Simulation summary

double perovskite Ba2YNbO6 / r2SCAN / mean atomic volume 15.2 Å^3/atom; vs experiment: volume = 14.99 Å³/atom (diffraction)
ordered Hf1.5Zr0.5N in C2/m, interstitial boron (B_i) / r2SCAN / binding energy for single-B insertion 1.09 eV / volume change on inserting one B atom 4.5 Å3 / change in total magnetization of the cell upon insertion of one B atom 0.00 μ_B
Ge3As2P in C2/m / r2SCAN / ρ 4.57 g/cc / ΔE vs. competing phases 1 meV/atom / crystal binding energy relative to isolated atoms 3.51 eV atom⁻¹
GdRu4Sn4Sb2 in I-42m, (100) surface / r2SCAN / surface energy γ 1.39 J m-2